{"compound": "PdHfS4", "space_group": "P-3m1", "method": "r²SCAN+rVV10", "volume [Å³/atom]": 20.6}
{"compound": "PbZn26S27", "space_group": "F-43m", "method": "DFT-r2SCAN", "volume [Å³/atom]": 20.1}
{"compound": "α-WB", "experiment": "volume = 10.27 Å³/atom (diffraction)", "method": "DFT-r2SCAN", "volume [Å³/atom]": 10.4}
{"compound": "VFeP2", "space_group": "P63/mmc", "method": "DFT-r2SCAN", "volume [Å³/atom]": 12.9}